First-principles data

* NaNCO (R3m), -1.2% biaxial strain in the (0001) plane: MACE-MPA-0 (machine-learned potential) strain energy Es 0.554 meV per atom, average in-plane normal stress (+ tensile, − compressive) -0.504 GPa
* Cu2Al3 (P-3m1), -1% (0001) biaxial strain: PBEsol volume 14.3 Å³/atom
* ordered GaP0.5As0.5 (P3m1): PBEsol theoretical band-gap energy 0.82 eV [expt.: GaP0.5As0.5 (alloy, F-43m): band gap 2.05 eV]
* YGaN2 (P-4m2): LAK E_form -0.98 eV/atom
* BeZn3Te4 (P-43m): PBEsol crystal density 5.625 g/cc, average distance from each atom to its closest neighbor 2.522 Å, cell length a 5.956 Å, average distance d_avg from Zn to the 4 nearest atoms 2.620 Å, average distance d_avg from Be to the 4 nearest atoms 2.464 Å
* zinc-blende ZnS (F-43m), +1% uniaxial strain along [110]: PBE+D3 volume 19.4 Å³/atom [expt.: unstrained ZnS (F-43m): volume 19.84 Å³/atom (diffraction)]
* GaInN2 (P-4m2): LAK mh* (harmonic average over directions) 0.232 mₑ
* copper (Cu) (Fm-3m): MACE-MPA-0 (machine-learned potential) Hill shear modulus 45.76 GPa, Hill Young's modulus EH 122.9 GPa, second-order elastic constant C11 157.6 GPa, second-order elastic constant C12 117.4 GPa, second-order elastic constant C44 78.57 GPa, Poisson's ratio (Hill) 0.343 [expt.: shear modulus 48.3 GPa (293 K, 99.9% purity), Young's modulus 125 GPa (fcc), C11 168.4 GPa (single crystal, 300 K), C12 121 GPa (fcc, single crystal, 298 K), C44 75.6 GPa (single crystal, 300 K, ultrasonic pulse-echo), Poisson's ratio 0.34 (fcc, 298 K)]
* MgBe (Pmma): PBEsol crystal density 1.891 g/cc, average distance from each atom to its closest neighbor 2.533 Å, average distance d_avg from Be to the 12 nearest atoms 2.726 Å, average distance d_avg from Mg to the 12 nearest atoms 2.783 Å
* zinc-blende CdTe (F-43m), +1.2% biaxial strain in the (001) plane: HSE06@PBE theoretical Eg (direct) 1.355 eV [expt.: unstrained CdTe (F-43m): band gap 1.45 eV (bulk)]
* LiAlSi (F-43m): PBEsol volume 17.2 Å³/atom [expt.: volume 17.38 Å³/atom (diffraction)]
* L12 zirconium trialuminide (Pm-3m): PBE density of states N(E) averaged over approximately EF ± 0.2 eV 0.458 states/eV per atom, Hill shear modulus 65.86 GPa, Hill Young's modulus EH 163.1 GPa, second-order elastic constant C11 178.5 GPa, second-order elastic constant C12 66.35 GPa, second-order elastic constant C44 73.32 GPa [expt.: ZrAl3 (I4/mmm): Young's modulus 200 GPa (295 K, Berkovich nanoindentation)]